Within PBE+D3, an ultrathin sheet of Bi2Sb2Se3Te3 in Cm (2-layer stack) (remark: doubtful) is found to have an E_vac − E_CBM of 4.9 eV.
a MoGeSi(110) slab in I4mm (film 9.2 angstroms in thickness) was studied in PET-OMAD-S (machine-learned potential), where its specific surface energy equals 1.9 J/m^2.
Within r²SCAN+D3(BJ), WMoS2Se2 in Pm is found to have a volume per atom of 19 Å³/atom.
A (100)-oriented film of Pd2Au3 (t_film ≈ 8 Å, surface ∥ parent {211}_cubic, outermost Pd → Co) was studied in DFT-PBEsol, where its calculated band gap equals 0.0 eV.
Within GFN1-xTB (tight binding), SnW2MoS8 in P3m1 is found to have a mean density of states in a window of roughly ±0.4 eV centred on E_F of 0.085 states/eV per atom.
TaNb5P6 in Imm2 was studied in PET-MAD-S 1.6 (machine-learned potential), where its shear modulus (VRH average) equals 99.20 GPa, its isotropic Young's modulus in the Voigt–Reuss–Hill (VRH) scheme equals 249.1 GPa, its Poisson's ratio (Hill) equals 0.255, its longitudinal sound velocity v_l (polycrystalline) equals 6.468 km/s, its S-wave velocity of the polycrystalline material equals 3.708 km/s and its Debye temperature from elastic wave velocities equals 487.2 K.
Within PBE+D3(BJ), a sheet of 3R-WS2 in R3m (1 layer) is found to have an energy of cleavage of 0.6 J/m^2.
Ba2LaNbO6 in C2/m was studied in DFT-HSE06, where its calculated band gap equals 4.5 eV.
Within DFT-PBEsol, As substituting for Sb in AuSb2 in Pa-3 (1 in 16) is found to have a mean density of states in a window of roughly ±0.4 eV centred on E_F of 0.431 states/eV per atom.
Within DFT-r2SCAN, a (10-10)-oriented film of manganese antimonide (MnSb) (thickness ≈ 10 Å, As substituted for the outermost Sb) is found to have a mean density of states in a window of roughly ±0.2 eV centred on E_F of 0.371 states/eV per atom, a degree of spin polarisation around E_F of -7.74 % and a max. atomic spin moment m_s of 3.732 Bohr magnetons.
The (010) surface of TiTaAl4 in Amm2 (5.9 Å film) was studied in PET-OMat-S (machine-learned potential), where its specific surface energy equals 1.8 J/m^2.
Within DFT (LDA), Cu2Mn2AsSb in P4mm (remark: not the ground state) is found to have a mean density of states in a window of roughly ±0.4 eV centred on E_F of 0.658 states/eV per atom, a degree of spin polarisation around E_F of -36.61 % and a max. atomic spin moment m_s of 3.459 Bohr magnetons.
Within DFT (LDA), a neutral H interstitial in TaMoSe2Te2 in P3m1 (24-atom cell, from the pure elements) (remark: doubtful: it includes the strain energy of another functional's geometry) is found to have an E_f of -1.1 eV.
In the lab, undoped ZrSiO4 (body-centred tetragonal, I41/amd) shows a band gap of 6.5 eV (approximate). Within HSE06@PBE, a Si_Zr^{0} center in zircon (ZrSiO4) (36-atom supercell) is found to have a calculated largest gap near E_F of 5.567 eV and a calculated HOMO-LUMO gap of 5.567 eV.
As measured, NiAl (CsCl structure (B2), Pm-3m) has a work function of 4.81 eV ((110) face, photoemission low-energy cutoff). Within DFT-PBE, the (11-20) surface plane of nickel monoaluminide (NiAl) in R-3m (film 6.8 angstroms in thickness) is found to have a work function φ of 4.3 eV.
a ScNb2VB4(010) slab in Amm2 (film 8.3 angstroms in thickness) was studied in RPBE, where its mean density of states in a window of roughly ±0.2 eV centred on E_F equals 0.692 states/eV per atom.